DFT results

Task: estimate the r2SCAN result for CaYB2O6 (R-3) (remark: doubtful: the average over energy may be far from the value at the Fermi level itself, and can even change the other way).
Answer: near-Fermi-level density of states (DOS, window half-width ≈ 0.2 eV) 0.710 states/eV per atom

Q: What does WC give for Y₃As₂Bi (#164) (P3m1 site ordering, fraction of unlike pairs = 33%) (remark: doubtful: it includes the strain energy of another functional's geometry)?
A: The formation energy from the elements is -1.37 eV per atom.

Q: What does HSE06 give for Mg2TaN3 (C2/c) (+1.5% uniaxial strain along [010])?
A: The atomic volume is 12.3 Å³/atom.

Q: What does HSE06 give for Co3RuNi4Si4 (Pm) (remark: doubtful: the cells may be in different spin or electronic states, so their differences needn't come from the stated change)?
A: The near-Fermi-level density of states (DOS, window half-width ≈ 0.4 eV) is 0.239 states/eV per atom.

Q: What does HSE06+BSE give for InNa₅F₈ (#12)?
A: The binding energy of the first direct exciton is 1.812 eV, the spectral position of the lowest-energy bright exciton is 5.030 eV and the refractive index n at 589 nm with electron-hole interaction is 1.421.

Q: What does PET-OMat-S (machine-learned potential) give for Rh₂Cd₂RbKCl₁₂ (#5)?
A: The softest optical mode frequency at q = 0 (negative if unstable) is 18.15 cm^-1.

Q: What does r2SCAN give for TiBi2FeO6 (R3)?
A: The softest optical mode frequency at q = 0 (negative if unstable) is 19.97 cm^-1.

Q: What does LDA give for Xe (xenon) (#194)?
A: The calculated E_gap is 5.82 eV.
In experiments on Xe (Fm-3m), the band gap is 9.33 eV (limit of the j=3/2 exciton series).

Task: estimate the r2SCAN-L result for V₂TaC₂ (#71) (at the lattice parameters of ZrV₂C₂).
Answer: near-Fermi-level density of states (DOS, window half-width ≈ 0.2 eV) 0.491 states/eV per atom

Q: What does LDA give for Sn2In2Te5 (P3m1) (P3m1 order with 36% unlike pairs)?
A: The near-Fermi-level density of states (DOS, window half-width ≈ 0.4 eV) is 0.347 states/eV per atom.

Q: What does PET-MAD-S 1.6 (machine-learned potential) give for ZrHfMg₂Sb₄ (#10)?
A: The bulk modulus is 63 GPa.

Q: What does BEEF-vdW give for Al2TaC2 (C2/c)?
A: The formation energy from the elements is 0.03 eV per atom.

Task: estimate the PBEsol result for GeCu3O4 (Pc) (on the lattice of SnCu3O4).
Answer: magnetic moment per atom 0.11 μB/atom

Q: What does MACE-MPA-0 (machine-learned potential) give for Cu₂Mg₂CsAs₃ (#47) (under 1 GPa)?
A: The atomic volume is 23.8 Å³/atom.

Task: estimate the PBEsol result for CaO (calcium oxide) (#186).
Answer: median photon energy of the optical transitions 7.608 eV

Task: estimate the vdW-DF-cx result for MgZn4S3Se2 (R3m).
Answer: calculated Eg^dir 1.559 eV